Computed values

## K3HCl2 in P-3m1
PBEsol results
average volume per atom: 27.9 A^3/atom

## IrPt2Zn in P4/mmm
LDA results
average volume per atom: 14.0 A^3/atom

## SiO2 in Pna21
PBEsol results
average volume per atom: 15.1 A^3/atom
observed: SiO2 (P3121): volume = 12.58 Å³/atom (diffraction)

## LaRh2B2O in I4/mmm
r2SCAN results
average volume per atom: 12.7 A^3/atom

## La3Y3Zn3AlIn2 in Imm2
r2SCAN results
average volume per atom: 26.5 A^3/atom

## ZrNb2AlC2 in P63/mmc
PBEsol results
average volume per atom: 13.8 A^3/atom

## Ni4Al in I4/m
EAM (force field) results
average volume per atom: 11.8 A^3/atom

## Zr2Si2TeSe in P4mm, -2% biaxial strain in the (110) plane
PBEsol results
average volume per atom: 18.9 A^3/atom